DFT results

MgZnS2 in Cm; PET-OMat-S (machine-learned potential); E_form: -1.11 eV/atom
Pd3Ag4 in Immm; GGA-PBEsol; E_form: -0.04 eV/atom
Y4Fe4InGa in C2/m; HSE; E_form: 0.34 eV/atom
Ca2SnO4 in Pbam; GGA-PBEsol; E_form: -2.61 eV/atom
Mg3PdCu in Cmcm; MS-PBEl (remark: doubtful: it includes the strain energy of another functional's geometry); E_form: -0.35 eV/atom
IrSbTe in P213; SCAN (remark: doubtful: it includes the strain energy of another functional's geometry); E_form: -0.50 eV/atom
TaNbW2 in F-43m; LDA; E_form: -0.08 eV/atom
Sr2ScTiO6 in Fm-3m; vdW-DF-cx; E_form: -3.36 eV/atom
Sc3RhNi2SiGe2 in Amm2; LDA (remark: doubtful: it includes the strain energy of another functional's geometry); E_form: -0.95 eV/atom
TiCo2Al in Imm2; GGA-PBEsol; E_form: -0.44 eV/atom; vs experiment: TiCo2Al (Fm-3m): formation enthalpy = -220 kJ/mol, or -0.57 eV/atom (powder, 298 K, high-temperature direct synthesis calorimetry)
Cr2Sn3Si in C2; PET-OMat-S (machine-learned potential) (remark: not the ground state; doubtful: it relaxed to a cell whose proportions differ from the given one's by over 8%); E_form: 0.37 eV/atom
TaNbPd in P4/nmm; HSE (remark: doubtful: it includes the strain energy of another functional's geometry); E_form: -0.35 eV/atom
LaBi2Sb2 in Cmcm; LDA (remark: doubtful: it includes the strain energy of another functional's geometry); E_form: -0.49 eV/atom
alpha-SrSiO3 in C2/c; r²SCAN; E_form: -3.27 eV/atom; vs experiment: formation enthalpy = -371.2 kcal/mol (single crystal, 298 K)
Ti2VMoC4 in R3m; GGA-PBEsol; E_form: -0.61 eV/atom
BiSbTe3 in R3m, 2D sheet, thickness 1 layer; PET-OMAD-S+D3(BJ) (machine-learned potential); E_form: -0.02 eV/atom
V5MnRu6 in Cmmm; GGA-PBEsol (remark: not the ground state); E_form: -0.20 eV/atom
Mg2YAs2 in P-3m1; optB88-vdW (remark: doubtful: it includes the strain energy of another functional's geometry); E_form: -0.87 eV/atom
Fr2Na3LiP2 in Pm; GGA-PBEsol; E_form: -0.29 eV/atom
Ta2Ni3PdAu2 in C222; GGA-PBEsol; E_form: -0.23 eV/atom
YbBr2 in Pbcn; GGA-PBEsol; E_form: -2.03 eV/atom
CoSb2F12 in P-1, 2D sheet, thickness 1 layer; r2SCAN+rVV10; E_form: -2.43 eV/atom
Cu2MoSe4 in P-42m; LDA (remark: doubtful: it includes the strain energy of another functional's geometry); E_form: -0.28 eV/atom
ZrTiN2 in I41/amd; r²SCAN; E_form: -1.88 eV/atom
PtCd4 in I4/m; GGA-PBEsol; E_form: -0.16 eV/atom
CaYTeSe in R3m; HSE (remark: doubtful: it includes the strain energy of another functional's geometry); E_form: -1.85 eV/atom
Au3Cu2 in Immm; TM (remark: doubtful: it includes the strain energy of another functional's geometry); E_form: -0.03 eV/atom
In2ZrF6 in C2/m; GGA-PBEsol (remark: doubtful: it relaxed to a cell whose proportions differ from the given one's by over 8%); E_form: -2.80 eV/atom
half-Heusler ZrRuSb; TM (remark: doubtful: it includes the strain energy of another functional's geometry); E_form: -0.57 eV/atom
FeCo2Si2 in Pmma; optB86b-vdW (remark: doubtful: it includes the strain energy of another functional's geometry); E_form: -0.39 eV/atom
BaNbP2O8 in P-3m1; r2SCAN+rVV10; E_form: -2.79 eV/atom
TaCuGe in Pnma; HSE (remark: doubtful: it includes the strain energy of another functional's geometry); E_form: -0.25 eV/atom